- lithium tantalate (Cmcm, No. 63): PBE volume per atom 14.4 Å³/atom [lab value: LiTaO3 (R3c): volume 10.56 Å³/atom (diffraction)]
- copper(II) chloride (P3̄m1, No. 164): PBE+D3(BJ) density of states within about 0.2 eV of the Fermi energy 1.172 states/eV per atom, mean carrier speed at the Fermi energy 1.306 10⁵ m/s, near-EF spin polarization -98.28 %, maximum local spin moment 0.512 μ_B, relative total energy (P4/mmm phase taken as zero) -188.9 meV per atom [lab value: CuCl2 (C2/m): ordered moment 0.5 μB (for Cu, at 2 K, by neutron diffraction, on a powder)]
- scandium phosphide (P6₃/mmc, No. 194), at the lattice parameters of TiP: PBEsol density of states within about 0.2 eV of the Fermi energy 0.169 states/eV per atom
- ordered GaTe₀.₅Se₀.₅ (P6̄m2, No. 187), at a pressure of 1 GPa: PBE+D3(BJ) (remark: without LO-TO splitting) highest optical phonon frequency at Γ 298 cm^-1
- ordered Rb₀.₅Na₀.₅HO (Pm, No. 6), uniaxial strain ε = -1% along [001]: PBEsol unit-cell edge length a 4.217 Å, b lattice parameter 4.014 Å, c-axis lattice parameter 5.855 Å, ρ_calc 2.533 g/cm^3, ⟨dNN⟩ 1.480 Å, minimum distance from Rb to its nearest neighbors 2.790 Å
- indium monotelluride (P6₃/mmc, No. 194), uniaxial [112̄0] strain of +1.6%, laterally clamped: CHGNet 0.3.0+D3(BJ) (machine-learned potential) (remark: without LO-TO splitting) highest optical phonon frequency at Γ 177 cm^-1
- B82 InNi₂: PBE ΔEf -0.03 eV per atom
- ordered InP₀.₂₅As₀.₇₅ (Pmm2, No. 25), (001) biaxial strain, ε = -2.4%: GFN1-xTB (tight binding) energy difference ΔE with respect to the unstrained lattice 5.344 meV per atom, direction-averaged in-plane stress σip (positive for tension) -1.326 GPa